Calculated properties

Crystal; Space group; System; measured; Method; Mean atomic volume [Å³/atom]
CuGaS2; P4/mmm, #123; -0.8% uniaxial strain along [001]; unstrained CuGaS2 (I-42d): volume = 18.72 Å³/atom (diffraction); DFT (LDA); 14.8
CuAlTe2; P3m1, #156; at 6 GPa; -; r2SCAN+D3(BJ); 24.8
GeC5Si2; Cm; -; -; DFT (r2SCAN); 9.5
half-Heusler MgNiBi; F-43m; at 3 GPa; -; DFT (LDA); 18.6
RuAl2; I4/mmm, #139; at 5 GPa; -; DFT (PBEsol); 13.4
Ru4SiGe3; Pm; at 6 GPa; -; DFT (PBEsol); 13.8
Si2GeO6; C222, #21; +2% biaxial strain in the (100) plane; -; rigid-ion Morse (force field); 15.2
KBiTi2O6; Fm-3m; -; -; DFT (PBE); 12.1
Y6ScInN8; C2/m, #12; +2.25% uniaxial strain along [001]; -; PET-OMat-S (machine-learned potential); 14.3
Y4AsO4Cl; P2/m, #10; -; -; MACE-MPA-0 (machine-learned potential); 17.6
HfZr2GeO8; P-4m2, #115; -; -; DFT (PBE); 11.3
W2IrPt; Pmm2, #25; -; -; PET-OMat-S (machine-learned potential); 15.3
CuZn2O3; Cm, #8; -; -; DFT (PBEsol); 11.6
B20 CoSi; P213; -; -; DFT (LDA); 10.4
BiO2; I4_1/amd, #141; -; BiO2 (P21/m): volume = 23.80 Å³/atom (298 K, diffraction); r2SCAN+rVV10; 17.5
ZrPt2NiGe4; Pm, #6; -1% uniaxial strain along [010]; -; PET-OMat-S (machine-learned potential); 17.1